| compound | symmetry | system | method | remark | result | experiment |
|---|---|---|---|---|---|---|
| NbW2Mo | Pmmm | - | DFT (PBEsol) | - | longest distance from W to its first shell of neighbours 2.755 Å | - |
| SrYCoO4 | Cmcm | Amm2 order with 78% unlike pairs | vdW-DF-cx | doubtful | spin polarisation near the Fermi level -29.87 %; largest spin moment on one atom 0.383 μB | - |
| K4SnP2 | R-3m | - | DFT (PBEsol) | without LO-TO splitting | highest zone-center phonon frequency 285 cm-1 | - |
| rutile tin dioxide | - | - | DFT (r2SCAN) | - | hole mass (harmonic mean over directions) 1.422 m_e | - |
| AlB5N6 | Amm2 | - | PBE+D3(BJ) | - | computed band gap 2.27 eV | - |
| Y2InGaSe6 | P-6m2 | - | PET-OMat-S (machine-learned potential) | - | volume 28.2 Å³/atom | - |
| ZrTe2I2 | - | two-dimensional structure | hybrid DFT (HSE06) | - | ionization energy 5.84 eV | - |
| Pb2Zn2S3Se | P3m1 | - | DFT (PBEsol) | - | hole mass (harmonic mean over directions) 0.675 m_e | - |
| Li2O | Fm-3m | +1.2% biaxial strain in the (001) plane | DFT (PBEsol) | without LO-TO splitting | highest zone-center phonon frequency 539 cm-1 | unstrained Li2O (antifluorite, Fm-3m): highest zone-centre phonon 520 cm⁻¹ (powder, Raman spectroscopy) |
| IrNiGeSi | Pm | - | DFT (PBEsol) | - | mean distance from the Ir site to its 10 nearest neighbours 2.609 Å | - |
| Al4PAs2Sb | Pmm2 | +2% biaxial strain in the (001) plane | DFT (r2SCAN) | - | volume 24.2 Å³/atom | - |
| Pb2SnTiS6 | Amm2 | at 1 GPa | LAK | - | computed smallest direct gap 1.771 eV | - |